Computed values

| compound | symmetry | system | method | remark | highest-frequency Γ mode without LO–TO splitting [cm⁻¹] | experiment |
|---|---|---|---|---|---|---|
| cubic BaZrO3 | Pm-3m | at 6 GPa | PET-OMat-S (machine-learned potential) | without LO-TO splitting | 513 | BaZrO3 (cubic perovskite, Pm-3m) at ambient pressure: highest zone-centre phonon 520 cm⁻¹ (ceramic, IR spectroscopy) |